1. orthorhombic IrSi: LDA atomic volume 13.8 Å^3/atom [measured: volume 13.99 Å³/atom (diffraction)]
2. TaNb₂Au (space group #40): r²SCAN atomic volume 17.7 Å^3/atom
3. Cu3Ni4GeV16O48 (space group C2): r²SCAN atomic volume 13.0 Å^3/atom
4. Cu₂TaPdTe₄ (space group #111): r2SCAN+rVV10 atomic volume 26.1 Å^3/atom
5. Ba2Ta2O7 (space group Cmcm): r2SCAN+rVV10 atomic volume 14.5 Å^3/atom
6. SrSbO₃ (space group #14): HSE06 atomic volume 14.2 Å^3/atom
7. Zr₆C₂N (space group #136): r2SCAN+rVV10 atomic volume 16.7 Å^3/atom
8. KHf₂(AsO₄)₃ (space group #167): r²SCAN atomic volume 16.1 Å^3/atom
9. B4 MgSe: r²SCAN atomic volume 26.3 Å^3/atom
10. ZnMoO4 (space group P2/c): r2SCAN+U+rVV10 atomic volume 10.8 Å^3/atom [measured: ZnMoO4 (P-1): volume 14.27 Å³/atom (diffraction)]
11. CuC6O4N6H4 (space group P21/c): r2SCAN+rVV10 atomic volume 9.9 Å^3/atom
12. Ag₂AlBO₄ (space group #82): HSE06 atomic volume 10.9 Å^3/atom
13. Li2Ge2O5 (space group Ccc2): HSE06 atomic volume 12.6 Å^3/atom
14. AgSb₂F₁₂ (space group #2): r2SCAN+rVV10 atomic volume 13.7 Å^3/atom [measured: volume 14.65 Å³/atom (diffraction)]
15. UPtSi (space group #12): r²SCAN atomic volume 19.2 Å^3/atom
16. MgB₄ (space group #62): r2SCAN+rVV10 atomic volume 8.9 Å^3/atom [measured: volume 9.04 Å³/atom (diffraction)]
17. TiMn6Sn6 (space group P6/mmm): r²SCAN atomic volume 18.6 Å^3/atom
18. SrCe₂Cu₄Ge₄ (space group #71): r2SCAN+rVV10 atomic volume 18.9 Å^3/atom
19. Cu2MnTe3 (space group Pmmn): r2SCAN+rVV10 atomic volume 24.3 Å^3/atom
20. CSe₂ (space group #64), no spin: r2SCAN+rVV10 atomic volume 28.3 Å^3/atom
21. Rh3Cu2Sb (space group P-3m1): r²SCAN atomic volume 14.0 Å^3/atom
22. YGe₃ (space group #63): r²SCAN atomic volume 20.7 Å^3/atom
23. anti-Th3P4-type Nd₄Sb₃: r2SCAN+rVV10 atomic volume 30.2 Å^3/atom [measured: volume 29.72 Å³/atom (diffraction)]
24. BaSn2O2(OH)2 (space group P21/m): r2SCAN+rVV10 atomic volume 16.3 Å^3/atom [measured: BaSn2O2(OH)2 (P21): volume 16.62 Å³/atom (diffraction)]
25. Ta2ReTc (space group Fm-3m): r²SCAN atomic volume 16.1 Å^3/atom
26. La₂Te (space group #139): r2SCAN+rVV10 atomic volume 31.8 Å^3/atom
27. Ca16Bi31ScO64 (space group Cm): r2SCAN+rVV10 atomic volume 16.8 Å^3/atom
28. Sc₂Mg₂Ni (space group #139): r2SCAN+rVV10 atomic volume 19.9 Å^3/atom
29. SmVO4 (space group I41/amd): r²SCAN atomic volume 14.0 Å^3/atom [measured: volume 13.89 Å³/atom (diffraction)]
30. Hg₃CdTe₄ (space group #215): r2SCAN+rVV10 atomic volume 34.7 Å^3/atom
31. Zn₇BeIn₈Al₈O₃₂ (space group #42): r2SCANh atomic volume 11.3 Å^3/atom
32. CdZnSi₂P₄ (space group #82): HSE06 atomic volume 20.1 Å^3/atom